When Lu2Si2O7 (C2/m) at ambient pressure is measured, the volume is 12.51 Å³/atom (293 K, diffraction). Calculations on monoclinic Lu2Si2O7 (C2/m) (pressurized to 3 GPa) with PET-OMAD-S (machine-learned potential) yield a volume per atom of 12.5 A^3/atom.
Calculations on monoclinic Ga5AlN2As4 (Cm) (+3% [001] uniaxial strain) with r2SCAN meta-GGA yield a volume per atom of 18.6 A^3/atom.